DFT results

Q: What does DFT-r2SCAN give for triclinic Na2GaBO4 (P-1)?
A: The magnetization M is 0.0 μB per atom.

Q: What does DFT-r2SCAN give for SiO2 (C2/m)?
A: The atomic volume is 14 Å³/atom.
Experimentally, SiO2 (P3221) has a volume of 12.57 Å³/atom (diffraction).